Computed values

[r2SCAN+SOC] MgPb2SSe2 in Imm2, (100) surface, 10.2 Å film (remark: doubtful: it includes the strain energy of another functional's geometry): surface energy σ = 0.58 J/m^2
[r2SCAN] Pt₅YAs in P4/mmm, neutral vacant Y site (VY), 28-atom cell: density of states within about 0.4 eV of the Fermi energy = 0.342 states/eV per atom
[LDA] GaTl₂LiF₆ in P-3m1 (remark: doubtful: it includes the strain energy of another functional's geometry): ΔHf = -2.57 eV per atom
[PBEsol] Ga₃InLa₄ in R-3m, (11-20) slab, 13.3 Å film (remark: doubtful: the cell's symmetry or starting geometry may have kept it from a lower structure): density of states within about 0.2 eV of the Fermi energy = 0.831 states/eV per atom
[r2SCAN] PbAgNa₂Cl₆ in R3, neutral vacant Cl site (VCl) (site 1 of 2), 30-atom cell: density of states within about 0.4 eV of the Fermi energy = 0.237 states/eV per atom
[PBEsol] Ti₃MgO₆, thin film exposing the (11-20) face, about 8 Å thick (on the ordered crystal's own axes), with N for the outermost O: electron affinity (EA) = 4.99 eV
[PBEsol] Ga₂VZr₆ in P-62m, (10-10) slab, 13.0 Å film: WF = 3.64 eV
[HSE06+D3] SiTe in Cmc2₁, S on the Te site (STe), 8.33% S: computed maximum bandgap in the neighbourhood of the Fermi energy = 1.085 eV, computed HOMO-LUMO gap = 1.085 eV [expt.: undoped SiTe (amorphous): optical gap = 1.24 eV (mobility edge to mobility edge transition, pump-probe reflectivity)]
[HSE06] Ru₃Ta, thin film exposing the (0001) face, about 9 Å thick, with Al for the outermost Ru: density of states within about 0.2 eV of the Fermi energy = 0.592 states/eV per atom
[rSCAN] wurtzite AlAs in P6₃mc, (11-20) slab, 18.0 Å film: IP = 5.62 eV [expt.: AlAs (F-43m): ionisation energy = 6 eV]
[HSE12] antifluorite K₂Po, (111) slab, 14.3 Å film: computed minimum vertical band gap = 2.574 eV
[r2SCAN] TaGaBaO₅ in C2/c, (010) slab, 9.4 Å film: electron affinity (EA) = 3.69 eV
[PBEsol] Al₆RhBa in P4/mmm, neutral Al on the Rh site (AlRh), 32-atom cell, from the pure elements (remark: doubtful): defect formation enthalpy ΔHf = 2.21 eV
[HSE06] BaCaMg2P2H2 in Imma: computed VBM–CBM gap = 2.08 eV
[PBEsol] FeRb₃O₃ in C2/m, Co on the Fe site (CoFe), 1 in 6: total spin magnetic moment of the cell = 1 μB, highest spin magnetic moment among all atomic sites = 3.460 μB
[HSE06] SnMo₂WS₈ in P3m1, neutral O interstitial (Oᵢ), 36-atom cell, from the pure elements (remark: doubtful: it includes the strain energy of another functional's geometry): defect formation enthalpy ΔHf = -0.21 eV
[r2SCAN+D3(BJ)] HfScTe₄ in P2/m, Zr on the Hf site (ZrHf), 1 in 4: a = 6.638 angstrom, length of lattice vector b = 3.974 angstrom, cell length c = 6.899 angstrom, average distance from the dopant site to its 6 nearest neighbors = 2.891 angstrom, change in cell volume per atom = 0.067 %
[TM] Mo₂Ti₂SeTe₇ in P3m1: density of states within about 0.4 eV of the Fermi energy = 0.392 states/eV per atom
[rev-vdW-DF2] Ag₃PdBa₂Sb₄ in P-4m2, Cd on the Ag site (CdAg) (4-fold site), 1 in 12 (remark: doubtful: it includes the strain energy of another functional's geometry): ΔE_sub = -0.02 eV
[vdW-DF-C09] tetragonal LaVO4 in I41/amd, H substituting for O, 3.12% H (remark: doubtful): computed maximum bandgap in the neighbourhood of the Fermi energy = 2.972 eV [expt.: LaVO4 (P21/c): optical gap = 3.4 eV (roughly, from a Tauc plot that assumes an indirect gap, at room temperature, by diffuse reflectance, on a polycrystal)]
[PBEsol] Al₂Ga₄P₃Sb₃ in P3m1, Pb on the Ga site (PbGa) (site 2 of 4), 1 in 12 (remark: doubtful): ΔE_sub = 1.67 eV
[HISS] YAl3O6, (100) film, about 10 Å thick (on the ordered crystal's own axes), with Sc for the outermost Al: computed VBM–CBM gap = 2.62 eV
[vdW-DF3-opt2] Ta₂Se₅ in Pmmn (remark: doubtful: it includes the strain energy of another functional's geometry): ΔHf = -0.38 eV per atom
[r2SCAN] ZnCd₂Mg₂S₅ in Cm: ΔHf = -1.19 eV per atom
[HISS] PtNi₂F₈, thin film exposing the (001) face, about 8 Å thick (on the ordered crystal's own axes), with H for the outermost F: highest spin magnetic moment among all atomic sites = 1.821 μB
[HSE06] CuAu₂ in I4/mmm, (001) slab, 11.4 Å film (remark: doubtful: the k-mesh, or the interpolation on it, may be too coarse): WF = 4.92 eV
[PBEsol] La2Ag3Cu2 in C2/m, neutral La vacancy, 28-atom cell: density of states within about 0.4 eV of the Fermi energy = 0.571 states/eV per atom
[DSH] LuY₂La₃O₉ in P3m1: computed maximum bandgap in the neighbourhood of the Fermi energy = 6.491 eV, computed HOMO-LUMO gap = 6.491 eV
[TM] TaNi in P63/mmc, Pd substituting for Ni, 1 in 18: density of states within about 0.4 eV of the Fermi energy = 1.097 states/eV per atom
[r2SCAN+SOC] MoZrGe in Pnma, (010) slab, 5.3 Å film: surface energy σ = 2.43 J/m^2
[LDA] ZrCu₂Tl₂S₄ in C2/m, (010) slab, 7.4 Å film: electron affinity (EA) = 3.89 eV
[HSE06+D3(BJ)] BiSb₂Te₄ in R-3m, neutral vacant Te site (VTe) (6-fold site), 28-atom cell, from the pure elements (remark: doubtful: it includes the strain energy of another functional's geometry): defect formation enthalpy ΔHf = 0.13 eV